Ti4SiN2 in Cmcm, orthorhombic by r2SCANh → volume per atom 12.0 Å^3/atom
Li4CrO4 in Cmcm by r2SCAN+U → volume per atom 9.6 Å^3/atom
Cd2Si2AsP3 in C2 by r2SCANh → volume per atom 21.8 Å^3/atom
Sc4Ag3Zn in P4/mmm, tetragonal by r²SCAN → volume per atom 19.6 Å^3/atom
YCrTeO6 in P-31c by r2SCAN+U → volume per atom 12.3 Å^3/atom
Ti3MoGa2 in P-3m1, trigonal by GGA-PBEsol → volume per atom 15.2 Å^3/atom
LiGaPo2 in I-42d by r2SCAN+rVV10 → volume per atom 32.4 Å^3/atom
ordered AlSb0.5P0.5 in I-42d, tetragonal by r²SCAN → volume per atom 24.6 Å^3/atom
Ba2NiScAsO3 in P4/nmm, tetragonal by r²SCAN → volume per atom 17.7 Å^3/atom
ErHg2Sn in P4/mmm, tetragonal by r2SCAN+rVV10 → volume per atom 23.1 Å^3/atom
Bi5Fe2O12 in C2/m, monoclinic by r2SCAN+rVV10 → volume per atom 13.5 Å^3/atom
Ni2CrTe3 in P21/m, monoclinic by r2SCAN+rVV10 → volume per atom 22.1 Å^3/atom
Lu8CoGe3O20 in P1 by r²SCAN → volume per atom 13.4 Å^3/atom
dibarium titanate (Ba2TiO4) in I4/mmm, tetragonal by r²SCAN → volume per atom 15.3 Å^3/atom; vs measured: Ba2TiO4 (P21/c): volume 17.65 Å³/atom (diffraction)
Sr16HgCo7Te8O48 in P-1, triclinic by r2SCAN+U → volume per atom 12.8 Å^3/atom
La2SbH3 in P-3m1, trigonal by r²SCAN → volume per atom 18.6 Å^3/atom